Calculated properties

We ran PBE on Sr3Ti2SnO9 (space group P4/mmm) ([100] axis strained uniaxially by -2.4%) and found that its energy relative to the unstrained cell is 6.575 meV/atom and its uniaxial stress, positive in tension is -6.867 GPa.
When SnCO4 (space group C2) (at 7.5 GPa) is calculated with PBEsol, the calculated band gap is 1.16 eV.
We ran PBEsol on Co2Ni2PbGe (space group P3m1) and found that its density is 10.99 g/cm³, its mean distance to the nearest neighbour is 2.380 Å, its lattice constant a is 4.022 Å, its lattice constant c is 5.553 Å and its mean distance from the Pb site to its 11 nearest neighbours is 2.737 Å.
When KYHf2O6 (space group P4/mmm) is calculated with r²SCAN, the electron effective mass is 0.53 m_e.
When rock-salt holmium monobismuthide is calculated with SevenNet-l3i5 (machine-learned potential) (remark: not the ground state), the volume is 31.5 Å³/atom. When it is measured, the volume is 30.20 Å³/atom (diffraction).
When Cd3ZnSe4 (space group P21) (+0.5% uniaxial strain along [001]) is calculated with PET-OMAD-S+D3(BJ) (machine-learned potential), the volume is 25.8 Å³/atom.
When rock-salt magnesium monoxide is calculated with GW (G0W0 from PBE), the calculated band gap is 6.90 eV. Measurements on MgO (Fm-3m) find a band gap of 7.7 eV (approximate).
We ran r²SCAN on zinc-blende Si0.5Ge0.5 (space group F-43m) ([111] axis strained uniaxially by +2%) (remark: without LO-TO splitting) and found that its highest zone-center phonon is 411 cm-1. In the lab, Si0.5Ge0.5 (diamond-type random alloy, Fd-3m) shows a highest zone-centre phonon of 490 cm⁻¹ (film, 300 K, Raman scattering).
When Heusler Rh2CuSn (space group Fm-3m) is calculated with r²SCAN (remark: without LO-TO splitting), the highest zone-center phonon is 210 cm-1.
When ordered AlAs0.5Sb0.5 (space group P-4m2) (biaxially strained by +1% in the (001) plane) is calculated with PBE, the strain normal to the (001) plane is -0.949 %.
We ran LDA on Mo2S3Se (space group P3m1) and found that its volume is 17.5 Å³/atom.
When ZrTiSn2 (space group Pmn21) (-2.25% biaxial strain in the (010) plane) is calculated with PBEsol, the volume is 20.7 Å³/atom.
When Bi4Sb (space group I4/mmm) is calculated with PBE, the volume is 30.8 Å³/atom.
When ReMoSSe3 (space group P3m1) is calculated with LDA (remark: doubtful: it includes the strain energy of another functional's geometry), the formation energy is -0.51 eV/atom.
When MoReS4 (space group Pm) (biaxially strained by +1% in the (001) plane) is calculated with PBE+D3(BJ), the lattice constant a is 5.516 Å, the lattice constant b is 3.146 Å, the lattice constant c is 6.233 Å, the density is 6.592 g/cm³, the mean distance to the nearest neighbour is 2.388 Å and the shortest distance from Mo to its first shell of neighbours is 2.399 Å.
We ran PBEsol on Zn2Sn3O8 (space group C2/m) and found that its shortest distance from Sn to its first shell of neighbours is 2.036 Å and its longest distance from Sn to its first shell of neighbours is 2.131 Å.
When Li2ClI (space group R-3m) is calculated with PET-MAD-S 1.6 (machine-learned potential), the volume is 21.7 Å³/atom.
When In2GaP3 (space group I-4m2) is calculated with r²SCAN, the lowest optical phonon at the zone centre (negative if imaginary) is 66.93 cm⁻¹.
When SrZn2N2 (space group P2/m) (+1.6% uniaxial deformation along [100], cell otherwise fixed) is calculated with PBEsol, the density of states within about 0.2 eV of the Fermi level is 0.208 states/eV per atom, the energy relative to the unstrained cell is 1.239 meV/atom and the uniaxial stress, positive in tension is 2.052 GPa.
We ran PBEsol on ferroelectric lithium metatantalate ([11-20] axis strained uniaxially by +2%) (remark: doubtful) and found that its hole mass (harmonic mean over directions) is 2.181 m_e.
When ilmenite-type sodium metaniobate (space group R-3) is calculated with HSEsol, the calculated smallest direct gap is 5.580 eV. As measured, NaNbO3 (Pbcm) has a smallest direct gap of 4.45 eV (295 K, spectroscopic ellipsometry).
When VS2 (space group Imma) is calculated with PBEsol, the density of states within about 0.2 eV of the Fermi level is 0.395 states/eV per atom, the spin polarisation near the Fermi level is 67.84 % and the largest spin moment on one atom is 0.886 μB.
We ran PET-OMat-S (machine-learned potential) on PdNi3Si4 (space group Pm) and found that its shear modulus (Hill average) is 60.41 GPa and its Young's modulus (Hill average) is 160.7 GPa.
When GaAlNAs (space group P3m1) (biaxially strained by +2% in the (0001) plane) is calculated with PBE, the volume is 17.6 Å³/atom.